## crystal of SnS with sodium doping of 10^17.9 per cm³, thermally annealed at 275 °C following 295 °C growth at anion share 1 under hydrogen at 10^−2.5 bar
VASP (PBEsol) results
remark: hydrogen from H2 or its compound with the anion, whichever gives it the lower chemical potential
log₁₀ of the free-hole density n_h in cm⁻³: 18.93
μ − μ_sat: -0.415 eV

## GaZn2Se3I in P1
derived from our DFT code (HSE06), and from the study of doping limits (r2SCAN+rVV10, against HSE06's band edges) results
energy span from the hole-doping limit to the electron-doping limit: 0.91 eV

## pyrochlore In2Ge2O7
HSE06 results
theoretical band gap: 3.09 eV
experiment: In2Ge2O7 (C2/m): band gap 4.43 eV

## (310)-oriented antiperovskite InSc3N surface in Pm-3m
r2SCAN results
E_surf: 1.76 J m-2

## Y2Rh2Al in C2/c
r2SCAN results
atomic volume: 20.2 A^3/atom

## ordered CsAgI0.5Br1.5 in Pmma
r2SCAN+rVV10 results
ΔH_f: -1.20 eV per atom

## Ca3SbAs in Pnma
r2SCAN with spin-orbit coupling results
VBM spin splitting (r2SCAN): 0.000 meV
r2SCAN Rashba coefficient α_R at the valence band maximum: 0.00 eV Å
spin splitting at the bottom of the conduction band with the r2SCAN meta-GGA: 0.000 meV
Rashba coupling strength α_R at the bottom of the conduction band in r2SCAN: 0.00 eV Å
valence-band-edge valley splitting calculated with r²SCAN: 0.000 meV

## (001)-oriented TiCrO5 surface in P4/n, NSP calculation
r2SCAN+rVV10 results
IP: 9.15 eV

## NaAg2BiCl6 in R-3
r2SCAN+rVV10 results
net magnetic moment μ: 0.00 Bohr magnetons per atom

## Sr3ScGaO6 in R-3c
r2SCAN results
ΔH_f: -3.04 eV per atom

## Au3Rb3Sb2 in R-3m
HSE06 results
theoretical min. direct gap: 1.70 eV

## (110)-oriented FeSi surface in Pm-3m, NSP calculation
r2SCAN results
work function Φ: 4.97 eV

## Nb3TeCl7 in P3m1
r2SCAN+rVV10 results
net magnetic moment μ: 0.00 Bohr magnetons per atom

## ScNi3 in P63/mmc
r2SCAN results
crystal density: 7.31 g/cm^3
decomposition energy (negative if stable): 51 meV atom⁻¹
E_coh: 4.85 eV per atom
N(E_F): 0.78 per eV per atom

## Bi3Ba7O2 in I4/mmm
PBE results
crystal density: 6.20 g/cm^3
decomposition energy (negative if stable): 22 meV atom⁻¹
E_coh: 3.72 eV per atom
N(E_F): 0.43 per eV per atom

## delafossite AlCuO2 in R-3m
r2SCAN results
B_0: 188 GPa
experiment: bulk modulus 200 GPa (high-pressure X-ray diffraction)